Calculations on a two-dimensional crystal of ReCrO6 with RPBE (remark: doubtful) yield a work function Φ of 6.36 eV.

With DFT-r2SCAN, we obtain for Ti2O3 (0001) [#167] (4.6 Å thick film) a work function Φ of 3.07 eV. In experiments on Ti2O3 (R-3c), the work function is 3.9 eV (single crystal, (10-12) face, UHV cleaved).

With DFT (LDA), we obtain for a two-dimensional crystal of alpha-TiNI (1L nanosheet) a work function Φ of 5.54 eV.

Calculations on the (100) surface of MnP-type PdSi [Pnma] (8.3 Å film) with DFT-PBE yield a work function Φ of 4.84 eV.

With DFT-PBEsol, we obtain for the (111) surface of Au3Cu [Pm-3m] (6.9 Å film) (remark: doubtful: the k-mesh, or the interpolation on it, may be too coarse) a work function Φ of 5.25 eV.

With DFT-PBEsol, we obtain for TaSiAs (100) [#129] (7.0 Å thick film) a work function Φ of 4.57 eV.

Calculations on the (11-20) surface of Si3C [R3m] (13.2 Å film) with DFT-PBE yield a work function Φ of 4.53 eV.

Calculations on VNbS4 (010) [#65] (12.4 Å thick film) with vdW-DF-cx yield a work function Φ of 5.26 eV.

With DFT-PBE, we obtain for HfAl (11-20) [#187] (6.1 Å thick film) a work function Φ of 3.32 eV.

With r²SCAN+D3(BJ), we obtain for HfTaNbC3 (010) [#44] (11.2 Å thick film) a work function Φ of 3.34 eV.

Calculations on ordered Ge0.5Si0.5P (010) [#8] (8.6 Å thick film) with DFT-PBEsol yield a work function Φ of 4.94 eV.

With DFT-PBEsol, we obtain for the (0001) surface of Tl [P63/mmc] (8.3 Å film) a work function Φ of 3.71 eV. As measured, Tl (P63/mmc) has a work function of 3.9 eV (clean surface in vacuum).

With optB88-vdW, we obtain for a (100) film of LaFeSi (about 8 Å thick (on the ordered crystal's own axes)) a work function Φ of 3.02 eV.

With DFT-r2SCAN, we obtain for Zr3CN2 (010) [#71] (6.9 Å thick film) a work function Φ of 2.44 eV.

Calculations on ordered NbAs0.5P0.5 (010) [#44] (8.5 Å thick film) with RPBE yield a work function Φ of 4.44 eV.

Calculations on ThPb (11-20) [#166] (8.7 Å thick film) with DFT (LDA) yield a work function Φ of 3.47 eV.

Calculations on NaLaAg2Zn2 (010) [#8] (7.0 Å thick film) with DFT-PBE yield a work function Φ of 2.93 eV.

With DFT (LDA), we obtain for TaWN2 (11-20) [#187] (7.3 Å thick film) a work function Φ of 4.53 eV.

Calculations on Ca2AgGe (010) [#38] (5.8 Å thick film) with DFT-PBEsol yield a work function Φ of 3.10 eV.

With DFT-r2SCAN, we obtain for a sheet of 6R-TaS2 [R3m] (4 layers) (remark: doubtful) a work function Φ of 6.05 eV. When TaS2 (P63/mmc) is measured, the work function is 5.6 eV.

With DFT-PBE, we obtain for the (110) surface of V2ZnAl [P4/mmm] (9.1 Å film) a work function Φ of 3.67 eV.

Calculations on Cu3Sn (0001) [#194] (6.4 Å thick film) with DFT-r2SCAN yield a work function Φ of 4.64 eV.

Calculations on the (111) surface of Au [Fm-3m] (18.8 Å film) with PBE+D3(BJ) yield a work function Φ of 5.20 eV. Measurements on it find a work function of 5.31 eV (fcc, (111) face).

Calculations on the (010) surface of TiVO4 [Cmmm] (13.2 Å film) with DFT-PBEsol yield a work function Φ of 5.36 eV.